| crystal | space group | system | lab value | method | result |
|---|---|---|---|---|---|
| Fe3Ni4Pt | Pmmm, No. 47 | under uniaxial strain of -0.5% in the [100] direction | - | DFT (PBEsol) | lattice constant a 2.542 Å; lattice constant b 5.037 Å; lattice constant c 7.126 Å; density 10.87 g/cm³; mean distance to the nearest neighbour 2.486 Å; shortest distance from Ni to its first shell of neighbours 2.473 Å |
| AlMn2 | I4/mmm, No. 139 | -0.5% (110) biaxial strain | - | DFT (r2SCAN) | lattice constant a 2.772 Å; lattice constant c 8.757 Å; density 6.756 g/cm³; mean distance to the nearest neighbour 2.385 Å; shortest distance from Al to its first shell of neighbours 2.494 Å; longest distance from Al to its first shell of neighbours 2.826 Å |
| C10H10FeN4O10 | P-1, No. 2 | at a pressure of 1.5 GPa | C10H10FeN4O10 (P-1): a = 4.929, b = 6.426, c = 12.281 Å (single crystal, 298 K, single-crystal X-ray diffraction, on the paper's own axes) | r²SCAN+rVV10 | lattice constant a 4.651 Å; lattice constant b 6.232 Å; lattice constant c 11.96 Å; density 2.150 g/cm³; mean distance to the nearest neighbour 1.174 Å; shortest distance from N to its first shell of neighbours 1.030 Å |
| rocksaline MgMoN2 | - | +3% (0001) biaxial strain | unstrained MgMoN2 (P63/mmc): a = 2.911, c = 10.55 Å (powder XRD) | DFT (PBEsol) | lattice constant a 2.986 Å; lattice constant c 10.40 Å; density 6.130 g/cm³; mean distance to the nearest neighbour 2.150 Å; shortest distance from Mo to its first shell of neighbours 2.140 Å; longest distance from Mo to its first shell of neighbours 2.140 Å |